First-principles data

GLLB-SC run on Cd4MgS6Zn (#156), +2.4% (10-10) biaxial strain finished: mh* (harmonic average over directions) = 0.590 mₑ
PBE0@PBE run on Mg2O3Zn (#139), -1.6% (001) biaxial strain finished: calculated minimum direct energy gap = 5.888 eV
LDA run on HfGe2Si3N8 (C2) finished: calculated minimum direct energy gap = 1.988 eV
PBE run on Bi8Se3S (P3m1), +1.6% uniaxial strain along [0001] finished: volume = 32 Å³/atom
rVV10 run on TiW3O8 (P2/m) finished: volume = 11 Å³/atom
PET-MAD-S 1.6 (machine-learned potential) run on CSi7 (#121) finished: bulk elastic modulus = 107 GPa
PBEsol run on AlC3Nb4 MAX phase, +1.5% [1-100] uniaxial strain finished: average strain perpendicular to the loading direction = -0.377 %
HSE06@PBE run on ordered Hf0.75Zr0.25O2 (#115), -2% (100) biaxial strain finished: calculated minimum direct energy gap = 6.332 eV
LDA run on Au4O3S3 (#5) (remark: doubtful: the gap is so narrow that the bands may be inverted) finished: effective mass of electrons = 0.52 mₑ
PET-OMAD-S (machine-learned potential) run on MoS9W2 (#65) finished: bulk elastic modulus = 73 GPa
PBE run on HfO4V (#113) finished: electronic density of states near the Fermi level (within about 0.4 eV) = 0.369 states/eV per atom, DOS spin polarization near EF = 98.22 %, maximum local spin moment = 1.027 Bohr magnetons
PET-OMat-S (machine-learned potential) run on hcp Nb finished: volume = 19 Å³/atom; vs experiment: Nb (Im-3m): volume 18.07 Å³/atom (diffraction)
PBEsol run on ordered GaTe0.5Se0.25S0.25, two-dimensional crystal, uniaxial Δa/a0 = -1%, with a the shortest lattice vector finished: unit cell dimension a = 3.825 Å, lattice parameter b = 6.656 Å, avg. NN distance rNN = 2.454 Å, thickness t measured between outermost atomic centres = 5.179 Å, distance from tellurium to the closest atom in its first coordination shell = 2.621 Å, longest center-to-vertex distance in the Te coordination polyhedron = 2.665 Å
PET-MAD-S 1.6 (machine-learned potential) run on ordered Cd0.5Hg0.5S0.5Se0.5 (#160), -2% (0001) biaxial strain finished: volume = 27 Å³/atom
PBE run on ScGaN2 (P3m1), -1% biaxial strain in the (11-20) plane finished: static dielectric constant κ = 13
MS2 run on orthorhombic IrSi, at 5 GPa finished: calculated band-gap energy = 0.0 eV